Calculations on CoGe2Ni3Si2 (Pm) ((001)-plane biaxial strain: +0.5%) with AM05 yield an average DOS within approximately ±0.2 eV of the Fermi level of 0.292 states/eV per atom, a strain energy per atom of 0.588 meV atom⁻¹ and an average in-plane normal stress (+ tensile, − compressive) of 1.501 GPa.
Calculations on AlGa2In3Sb6 (C222) with HSEsol yield a calculated band gap of 0.49 eV.
With HSE06@PBE, we obtain for CdMgTe2 (P3m1) a calculated band gap of 1.93 eV.
With PET-OMat-S (machine-learned potential), we obtain for Hf3Sn3N8 (R-3m) a minimum optical phonon frequency ω_min at the Γ point (imaginary modes negative) of 77.97 cm-1.
Calculations on AsGa6P5 (P3m1) (sheared by +4.5% between the [0001] and [1-100] axes) with PET-MAD-S 1.6 (machine-learned potential) yield a strain energy per atom of 5.378 meV atom⁻¹ and a shear stress component of 1.841 GPa.
With DFT (PBE), we obtain for InGa3Al2N6 (P3m1) (+1.5% biaxial strain in the (0001) plane) a cell length a of 3.290 Å, a c-axis lattice parameter of 15.79 Å, a density of 5.185 g/cm3, a mean nearest-neighbour distance of 1.961 Å, a shortest Ga–X distance (X in the first shell) of 1.976 Å and a maximum first-shell Ga–neighbour separation r_max of 2.002 Å.
Calculations on AlInZn (P4mm) with DFT (PBE) yield a formation energy of 0.15 eV/atom.
With DFT (PBEsol), we obtain for rhombohedral bismuth ferrite (R3c) (+3% (0001) biaxial strain, out-of-plane dimension fixed) a net spin moment of 0.00 μB per atom. When BiFeO3 (perovskite) is measured, the saturation moment per atom is 0.01 μB (in a saturating field, 5 K, weak ferromagnetism of canted antiferromagnet, epitaxial film, SQUID magnetometry).
Calculations on L21 MnNi2Sn with DFT (PBEsol) yield a mean atomic volume of 13.2 A^3/atom. Experiment gives it a volume of 13.85 Å³/atom (diffraction).
With DFT (PBEsol), we obtain for Si2C3 (I-4m2) (+2.4% uniaxial strain along [001], other dimensions held) (remark: without LO-TO splitting) a highest-frequency Γ mode without LO–TO splitting of 988 cm-1.
With DFT (LDA), we obtain for InN2Y (P4/mmm) (under 3 GPa) a calculated band gap of 0.00 eV.
Calculations on Be3O4V (Pm-3m) with revPBE yield a formation energy of -1.66 eV/atom.
Calculations on HgIn2Se4 (mercury indium selenide) (I-4) (+1.5% (001) biaxial strain, out-of-plane dimension fixed) with DFT (PBE) yield a minimum optical phonon frequency ω_min at the Γ point (imaginary modes negative) of 42.10 cm-1.
Calculations on HfTiO4 (Pmn21) (+3% uniaxial strain along [010], other dimensions held) with DFT (PBEsol) yield a mean nearest-neighbour distance of 1.904 Å, a shortest Hf–X distance (X in the first shell) of 1.974 Å and a maximum first-shell Hf–neighbour separation r_max of 2.090 Å.
With DFT (r2SCAN), we obtain for In8SSe6W (P3m1) an average DOS within approximately ±0.4 eV of the Fermi level of 0.231 states/eV per atom.
With DFT (r2SCAN), we obtain for Sr2IrO4 (I4/mmm) an average DOS within approximately ±0.2 eV of the Fermi level of 0.509 states/eV per atom.
Calculations on Li2NaPb (Fm-3m) with DFT (PBEsol) yield a density of 4.820 g/cm3, a mean nearest-neighbour distance of 3.011 Å, a cell length a of 6.954 Å and an average of the 8 shortest interatomic distances from the Na site of 3.011 Å.
With HSEsol, we obtain for O9Pb3SnTi2 (Cm) (-3% strain applied along the [001] axis) a calculated band gap of 3.39 eV.
Calculations on GaIn2Sb3 (I-4m2) with revPBE+D3 yield a mean atomic volume of 33.9 A^3/atom.
Calculations on Nb4Ga3Al (Pmmm) with DFT (PBEsol) yield a density of 7.836 g/cm3, a mean nearest-neighbour distance of 2.800 Å, a cell length a of 2.804 Å, a length of lattice vector b of 5.603 Å, a c-axis lattice parameter of 8.199 Å and an average of the 12 shortest interatomic distances from the Nb site of 2.835 Å.
With DFT (LDA), we obtain for a two-dimensional structure of Pt2S2Se4Ti (ε = +2% along the shortest lattice translation, zero transverse strain) a calculated smallest valence-to-conduction band gap at the same k-point of 0.794 eV.
With DFT (PBE), we obtain for Pb2SeTe (Cm) (remark: doubtful: it includes the strain energy of another functional's geometry) a formation energy of -0.46 eV/atom.
Calculations on epsilon-tantalum nitride (P-62m) (-0.8% strain applied along the [0001] axis) with DFT (PBEsol) yield a cell length a of 5.194 Å, a c-axis lattice parameter of 2.874 Å, a density of 14.47 g/cm3, a mean nearest-neighbour distance of 2.077 Å, a shortest Ta–X distance (X in the first shell) of 2.041 Å and a maximum first-shell Ta–neighbour separation r_max of 2.150 Å. As measured, unstrained TaN (ε, hexagonal, P-62m) has a = 5.191, c = 2.906 Å and a density of 14.3 g/cm³.
With DFT (r2SCAN), we obtain for IrLaSi3 (I4mm) a calculated band gap of 0.00 eV. Experimentally, IrLaSi3 (I4mm) has a band gap of 0 eV (a metal, no gap).